DFT results

Ca3Mn2FeGe6 in Immm / DFT (PBE) / largest local spin magnetic moment μ_spin: 2.650 μB
AlMnCa2O5 in Ima2, #46 / r2SCAN meta-GGA / largest local spin magnetic moment μ_spin: 3.730 μB
MnGa4 in Im-3m / LDA (VWN) / largest local spin magnetic moment μ_spin: 0.863 μB [lab value: ordered moment 0.8 μB (for Mn, at 1.5 K, by neutron powder diffraction, on a polycrystal)]
VLiF3 in P63/mmc, #194, on the lattice of LiTaF3 / DFT (PBEsol) / largest local spin magnetic moment μ_spin: 2.241 μB